Computed values

We ran PBEsol+D3(BJ)+U on tetragonal Zn$_{2}$STe [P$\bar{4}$m2, no. 115] (biaxial ε$_{∥}$ = +1.5%, (001) plane) and found that its volume is 22.4 Å³ per atom. We ran GGA-PBEsol on tetragonal TaW$_{2}$ [I4/mmm, no. 139] and found that its volume is 16.3 Å³ per atom. When Ti3Al (P63/mmc) is measured, the volume is 16.72 Å³/atom (300 K, diffraction). We ran GGA-PBEsol on Ti3Al [P63/mmc] and found that its volume is 16.1 Å³ per atom. In the lab, NaAuTe (P63/mmc) shows a volume of 25.54 Å³/atom (diffraction). When NaAuTe [P63/mmc] is calculated with LDA, the volume is 24.7 Å³ per atom. When B3 beryllium sulfide is calculated with PET-OMAD-S (machine-learned potential), the volume is 14.2 Å³ per atom. As measured, CuInTe2 (I-42d) at ambient pressure has a volume of 29.33 Å³/atom (diffraction). When CuInTe2 [I-42d] (at 6 GPa) is calculated with GGA-PBEsol, the volume is 27.0 Å³ per atom. In experiments on MgH2 (P42/mnm), the volume is 10.27 Å³/atom (diffraction). When alpha-magnesium hydride is calculated with PET-OMAD-S (machine-learned potential), the volume is 10.0 Å³ per atom. When unstrained PbSe (Fm-3m) is measured, the volume is 28.71 Å³/atom (diffraction). When rock-salt lead selenide (biaxial ε$_{∥}$ = -0.8%, (001) plane) is calculated with PET-MAD-S 1.6 (machine-learned potential), the volume is 29.2 Å³ per atom.